DFT results

[DD-RSH-CAM] wurtzite gallium phosphide (space group P63mc, hexagonal), under an applied pressure of 2 GPa: calculated band gap = 2.22 eV [experimental value: GaP (P63mc): band gap 2.19 eV (nanostructure, film, 10 K, photoluminescence excitation)]
[DFT-PBEsol] LuS4Te2Y3 (space group P-1, triclinic), P-1-type order, 36% pairs of dissimilar atoms: volume = 28.6 Å³ per atom
[DFT-HSE06] NaNbTe2 (space group P-6m2): calculated band gap = 0.67 eV
[DFT-r2SCAN] AgF2LiSr2Te2 (space group P-4m2, tetragonal): calculated band gap = 2.47 eV
[DFT-HSE06] BiS3ScSe2Sn2 (space group Cm, monoclinic): calculated band gap = 0.66 eV
[DFT-PBEsol] InNbO4 (space group P2/c), +0.5% uniaxial strain along [010]: median energy of the optical transitions = 6.563 eV, energy relative to the unstrained cell = 0.106 meV/atom, uniaxial stress, positive in tension = 0.740 GPa
[HSEsol] Zr3S2Se2Te2 (space group P-3m1), -2% biaxial strain in the (0001) plane: calculated band gap = 0.00 eV
[MACE-MPA-0+D3(BJ) (machine-learned potential)] Be2Pb2S3Se (space group R3m, rhombohedral) (remark: doubtful: it relaxed to a cell whose proportions differ from the given one's by over 8%): lowest optical phonon at the zone centre (negative if imaginary) = 13.58 cm⁻¹
[DFT-PBEsol] Zr4Au4AlGa3 (space group P-43m), +3% uniaxial strain along [001], other dimensions held: median energy of the optical transitions = 2.306 eV, energy relative to the unstrained cell = 9.507 meV/atom, uniaxial stress, positive in tension = 5.003 GPa
[PBEsol+SOC] MgCdCoAs2O8 (space group P1), -0.8% biaxial strain in the (001) plane: largest spin moment on one atom = 2.564 μB, largest orbital moment on one atom, in size = 0.152 μB
[DFT-r2SCAN] HfS2Te2Zr, nanosheet, +1% in-plane uniaxial strain perpendicular to the shortest lattice vector (remark: doubtful: the k-mesh, or the interpolation on it, may be too coarse): lowest optical phonon at the zone centre (negative if imaginary) = -108.1 cm⁻¹
[MS1] Ta3WB3 (space group R3m), +2.25% uniaxial strain along [0001]: calculated band gap = 0.00 eV
[PET-MAD-S 1.6 (machine-learned potential)] BaCF (space group C2/m, monoclinic), +1.5% shear, axes [100] and [010]: energy relative to the unstrained cell = 0.441 meV/atom, shear stress = 0.404 GPa
[DFT-r2SCAN] CrSn2 (space group P6222), +1.5% biaxial strain in the (0001) plane, other dimensions held (remark: doubtful): energy relative to the unstrained cell = 4.260 meV/atom, mean in-plane stress, positive in tension = 1.969 GPa
[DFT-HSE06] Al7As2PSb4 (space group R3m, rhombohedral): calculated band gap = 1.02 eV
[DFT-PBEsol] CoCrGe (space group P-62m, hexagonal): net magnetic moment = 0.79 μB per atom